Computed values

When SrSnO3 (Pnma) at ambient pressure is measured, the volume is 13.07 Å³/atom (diffraction). With r2SCAN, we obtain for perovskite strontium stannate (space group Pnma, No. 62) (at 2.5 GPa) an atomic volume of 13.1 A^3/atom.

Calculations on LuTaP2Cl2 (space group R-3m, No. 166) with PBE yield an atomic volume of 21.5 A^3/atom.

Experimentally, unstrained NiAl (Pm-3m) has a volume of 11.96 Å³/atom (diffraction). With PBE, we obtain for B2 NiAl (space group Pm-3m) (-1% uniaxial strain along [111]) an atomic volume of 12.0 A^3/atom.

With PBEsol, we obtain for yttrium thallium phosphide (Y2TlP3) (space group P-6m2, No. 187) an atomic volume of 22.6 A^3/atom.

Calculations on InAlPAs (space group Pmm2, No. 25) with PBE yield an atomic volume of 24.8 A^3/atom.

With PET-OMat-S (machine-learned potential), we obtain for potassium palladium arsenide (K2PdAs2) (space group Cmcm, No. 63) an atomic volume of 29.3 A^3/atom.

With PBEsol, we obtain for titanium vanadium oxide (TiVO4) (space group Cmmm, No. 65) an atomic volume of 10.0 A^3/atom.

Calculations on sodium magnesium selenide (Na2MgSe2) (space group Ibam, No. 72) with PET-OMat-S (machine-learned potential) yield an atomic volume of 26.2 A^3/atom.

With MS2, we obtain for InGa2P2As (space group P3m1, No. 156) (at 6 GPa) an atomic volume of 21.5 A^3/atom.

With PBE, we obtain for Lu4O3Se3 (space group Cm) an atomic volume of 19.9 A^3/atom.

Calculations on ordered In0.25Al0.75Sb (space group Pmm2, No. 25) ((100)-plane biaxial strain: -0.75%) with PBE+D3(BJ) yield an atomic volume of 30.4 A^3/atom.

Experimentally, CuAl (C2/m) has a volume of 14.03 Å³/atom (diffraction). Calculations on the Cu-Al compound CuAl (space group Pm-3m, No. 221) with AM05 yield an atomic volume of 12.9 A^3/atom.

Calculations on the Co-Pt-Cu compound CoPtCu (space group P3m1, No. 156) ((0001)-plane biaxial strain: -0.8%) with PBEsol yield an atomic volume of 12.5 A^3/atom.

With PBE+U, we obtain for Co2BiNO6 (space group Cmcm) an atomic volume of 12.0 A^3/atom.

With PBE, we obtain for dysprosium oxychloride (space group Cmme, No. 67) an atomic volume of 17.3 A^3/atom.

With PBEsol, we obtain for Ca6As2Cl3Br3 (space group P-4m2, No. 115) an atomic volume of 27.6 A^3/atom.